Compound & Space group & System & Method & Remark & Result & lab value \\
\hline
SnS:Na ([Na] = 10^19.7 cm⁻³, growth temperature 280 °C, anion share 1) & - & - & VASP (PBEsol) & - & log10 of the hole concentration in cm⁻³ 19.70; acceptor ionization energy 0.00140 eV; dopant supersaturation -0.0994 eV & - \\
crystalline LaY[Rh(CN)6]2 & - & - & our DFT code (PBE-D4) & - & bulk modulus B 20.9 GPa; BE of H2 10.3 kJ/mol; largest cavity diameter 4.25 Å & - \\
Na4SiO4 (sodium orthosilicate) & No. 88 & - & DFT (r2SCAN) & - & cell volume per atom 17 Å³ per atom & Na4SiO4 (P-1): volume 12.71 Å³/atom (diffraction) \\
Ag3RhBr6 & No. 14 & - & hybrid DFT (HSE06) & - & computed smallest valence-to-conduction band separation at the same k-point 2.11 eV & - \\
KNdBe4P4 & P-3m1 & (0001) surface & DFT (r2SCAN) & - & surface energy γ 0.6 J/m² & - \\
Si: silicon with 2 N, 1 Si and 1 H added, in charge state +1, structure b41b3f & - & - & our DFT code (PBEsol) & - & total energy change from the initial state -1.42 eV & - \\
H|Ge2Si1|H at −1% strain with 5×10¹² electrons per cm² & - & - & our DFT code (LDA, charged gate) & - & Stark shift ΔEg 26 meV; VG 1.25 V; capacitance-equivalent SiO₂ thickness 1.83 nm & - \\
Ca3AlP3 & No. 62 & - & r2SCAN+rVV10 & - & net magnetic moment μ 0.0 μ_B/atom & - \\
AlSb:Zn ([Zn] = 10^19 cm⁻³, growth temperature 800 °C, anion share 0.5) & - & - & HSE (33% exact exchange) defect energies in mass action & - & log10 of the hole concentration in cm⁻³ 19.00; common logarithm of the solubility per cubic centimeter 20.04; dopant supersaturation -0.464 eV & - \\
CsLi3O2 & P63/mmc & - & DFT (r2SCAN) & - & formation energy per atom -1.5 eV/atom & - \\
SrPrAl4 & No. 216 & - & DFT (r2SCAN) & 4f moments left out & net magnetic moment μ 0.0 μ_B/atom & - \\
Ba4BiAs & No. 129 & - & DFT-PBE & - & cell volume per atom 42 Å³ per atom & - \\
Bi in Ge(001) under +2% strain exposed to As at Δμ_As = −0.32 eV & - & - & VASP (PBE) & - & E_surf 0.662 J/m²; clearing chemical potential -0.479 eV; distance from a phase boundary 0.16 eV; E_segr -1.38 eV & - \\
Na9Li19Si7O28 & No. 1 & - & DFT (r2SCAN) & - & formation energy per atom -2.5 eV/atom & - \\
CsCu4Sb2 & No. 194 & - & r2SCAN+rVV10 & - & formation energy per atom -0.2 eV/atom & - \\
CaBeO2 & No. 122 & - & DFT (r2SCAN) & - & cell volume per atom 10 Å³ per atom & - \\
fourfold-coordinated vacancy adjacent to Sn and Ga in Y2O3 at Δμ(O) = −3 eV & - & - & VASP (PBEsol, Makov-Payne) & - & trap depth Et for the first electron 2.53 eV; optical ionisation energy of the first captured electron 3.84 eV & - \\
LiBiO2 & R-3m & - & r2SCAN+rVV10 & - & theoretical density 7.83 g cm⁻³; energy relative to the most stable decomposition products 191 meV atom⁻¹; cohesive energy Ec 3.91 eV/atom & - \\
(1-10)-oriented AlMo6S8 surface & No. 1 & - & RPBE & - & RPBE ΔE_ads(*H) 0.14 eV & - \\
Na2Si3O7 (sodium trisilicate) & No. 15 & - & DD-r2SCANH & - & computed bandgap energy 9.2 eV & - \\
(11-1)-oriented SrOsO5 surface & No. 14 & - & r2SCAN+rVV10 & - & ionisation potential from a semi-local functional 7.01 eV; E_vac − E_CBM (semilocal DFT) 5.40 eV & - \\
(100)-oriented PdPtCu surface & No. 12 & - & DFT (r2SCAN) & - & surface energy γ 1.6 J/m² & - \\
(110)-oriented C15 Laves phase CeRh2 surface & - & - & DFT-PBE & - & surface energy γ 1.4 J/m² & - \\
orthorhombic barium cerate & No. 62 & - & hybrid DFT (HSE06) & - & computed bandgap energy 4.1 eV & band gap 3.2 eV (perovskite) \\
YOsSi & No. 129 & - & DFT (r2SCAN) & - & theoretical density 8.77 g cm⁻³; cohesive energy Ec 6.34 eV/atom; total DOS at the Fermi energy 0.639 per eV per atom & - \\
(101)-oriented Cd3GeO5 surface & No. 129 & - & r2SCAN+rVV10 & - & ionisation potential from a semi-local functional 6.36 eV; E_vac − E_CBM (semilocal DFT) 5.36 eV & - \\
(001)-oriented Ba2PdAu surface & No. 38 & - & DFT (r2SCAN) & - & surface energy γ 0.3 J/m² & - \\
PrNi2Si2 & I4/mmm & - & DFT (r2SCAN) & - & cell volume per atom 16 Å³ per atom & volume 15.72 Å³/atom (diffraction) \\
Sr2Ca3Pd2Pb & No. 121 & - & DFT (r2SCAN) & - & theoretical density 4.85 g cm⁻³; energy relative to the most stable decomposition products 36 meV atom⁻¹; cohesive energy Ec 3.23 eV/atom; total DOS at the Fermi energy 0.55 per eV per atom & - \\
Ru2B & No. 194 & - & DFT (r2SCAN) & - & theoretical density 10.45 g cm⁻³; energy relative to the most stable decomposition products 60 meV atom⁻¹; cohesive energy Ec 6.44 eV/atom; total DOS at the Fermi energy 0.46 per eV per atom & - \\
Y3AsS3 & No. 221 & - & DFT (r2SCAN) & - & formation energy per atom -2.1 eV/atom & - \\
Sb2Te5O16F8 & P21/c & (100) surface & HSE06, with the vacuum from r2SCAN+rVV10 & - & ionization energy (HSE06) 10.73 eV; HSE06 electron affinity of the most stable surface 7.35 eV & - \\